DFT results

| crystal | space group | method | Reuss bulk modulus at 300 K from a machine-learning interatomic potential [GPa] | expt. |
|---|---|---|---|---|
| MoB₂O₆ | Pmn2₁ | PET-MAD, Reuss's bound at 300 K (on a structure that the potential relaxed and DFT didn't) | 10 | - |
| Sm₂GeMoO₈ | I-4m2 | a learned potential, Reuss's bound at 300 K, on a structure that the potential relaxed and DFT didn't | 130.1 | - |
| BaCaAu2Ge2 | P-3m1 | PET-OMat, Reuss's bound at 300 K (on a structure that the potential relaxed and DFT didn't) | 46 | - |
| FePaO₄ | I4₁/amd | PET-OMat, Reuss's bound at 300 K (on a structure that the potential relaxed and DFT didn't) | 177 | - |
| Mn2S3O12 | P212121 | a learned potential, Reuss's bound at 300 K, on a structure that the potential relaxed and DFT didn't | 43.5 | - |
| Ba8PbGe3 | Pm | PET-OMAD, Reuss's bound at 300 K (on a structure that the potential relaxed and DFT didn't) | 20 | - |
| Ba₃Rh₅In | P-3m1 | PET-OMAD, Reuss's bound at 300 K (on a structure that the potential relaxed and DFT didn't) | 113 | - |
| ScF3 | Fd-3m | PET-OMAD, Reuss's bound at 300 K (on a structure that the potential relaxed and DFT didn't) | 47 | ScF3 (Pm-3m): bulk modulus 61 GPa (290 K, neutron powder diffraction) |